Calculated properties

WRu3Si4 (space group R3) by GGA-PBEsol → cell volume per atom 13.2 A^3/atom
RhBiCl6 (space group C2) by r²SCAN+D3(BJ) → cell volume per atom 26.6 A^3/atom
GaB2P3 (space group P3m1) by rev-vdW-DF2 → cell volume per atom 14.4 A^3/atom
MoWO5 (space group I4mm) by LDA → cell volume per atom 17.3 A^3/atom
Ni2TaSi2 (space group I4/mmm) by HSE → cell volume per atom 12.6 A^3/atom
SrBaTe2 (space group R-3m) by r²SCAN+D3(BJ)-ATM → cell volume per atom 40.1 A^3/atom
MgZn3SSe3 (space group Cm) by r²SCAN50+SOC → cell volume per atom 22.6 A^3/atom
PbCaCl4 (space group P4/mmm) by optB88-vdW → cell volume per atom 27.2 A^3/atom
AlYLa2O6 (space group R-3) by PET-OMAD-S (machine-learned potential) → cell volume per atom 13.1 A^3/atom
InI (space group Cmcm) by LDA → cell volume per atom 33.6 A^3/atom [observed: volume 37.20 Å³/atom (diffraction)]
NaAg2AuS2 (space group C2/m) by GGA-PBEsol (remark: doubtful: it relaxed to a cell whose proportions differ from the given one's by over 8%) → cell volume per atom 23.9 A^3/atom
TiLa2PbO6 (space group R-3) by SevenNet-0 (machine-learned potential) → cell volume per atom 15.4 A^3/atom
Ti3Zr3Ge2Sb (space group P-62m) by MACE-MPA-0 (machine-learned potential) → cell volume per atom 18.8 A^3/atom
NbGe (space group P213) by PET-OMat-S (machine-learned potential) → cell volume per atom 17.3 A^3/atom
FeIr2Rh2 (space group Cm) by HISS (remark: not the ground state) → cell volume per atom 13.6 A^3/atom
InGa2N3 (space group Imm2), at 5 GPa by GFN1-xTB (tight binding) → cell volume per atom 13.4 A^3/atom
Al4P2AsSb (space group Amm2) by r²SCAN → cell volume per atom 23.1 A^3/atom
ZnTe by GGA-PBEsol → cell volume per atom 27.7 A^3/atom [observed: volume 28.08 Å³/atom (diffraction)]
CuTi2Ge (space group P4/mmm), -0.5% (001) biaxial strain by GGA-PBEsol → cell volume per atom 14.3 A^3/atom
AlLuO3 (space group R32) by MS1 → cell volume per atom 11.0 A^3/atom
ZnSnAs2 (space group R3m) by CHGNet 0.3.0 (machine-learned potential) → cell volume per atom 26.6 A^3/atom [observed: ZnSnAs2 (I-42d): volume 25.04 Å³/atom (diffraction)]
MnSiO3 (space group R-3), +1.6% (0001) biaxial strain by GGA-PBEsol → cell volume per atom 9.6 A^3/atom [observed: unstrained MnSiO3 (P-1): volume 11.60 Å³/atom (diffraction)]
Ag2ScPd2 (space group C2/m) by LDA → cell volume per atom 15.8 A^3/atom
Sc2YAlO6 (space group R-3) by r²SCAN → cell volume per atom 11.8 A^3/atom
In3AlSbAs3 (space group Cm) by optPBE-vdW → cell volume per atom 29.9 A^3/atom
MoWS4 (space group P-6m2), +4.5% (0001) biaxial strain by vdW-DF-cx → cell volume per atom 18.9 A^3/atom
TaTlBa2O6 (space group Fm-3m), uniaxial strain ∥ [001]: -1.6% by r²SCAN → cell volume per atom 14.9 A^3/atom
Cu3Zr2Si (space group R-3m) by PET-OMat-S (machine-learned potential) → cell volume per atom 15.1 A^3/atom
MoSbBi (space group I4/mmm), pressure: 2 GPa by HSE06+D3(BJ) → cell volume per atom 22.4 A^3/atom
SnGaMg4 (space group P4/mmm) by vdW-DF2 → cell volume per atom 26.1 A^3/atom
Ag2PdY3 (space group P4/mmm), pressure: 0.5 GPa by r²SCAN → cell volume per atom 22.9 A^3/atom
Ga4BAs5 (space group I-4m2), uniaxial strain ∥ [100]: +2% by revPBE0 → cell volume per atom 21.4 A^3/atom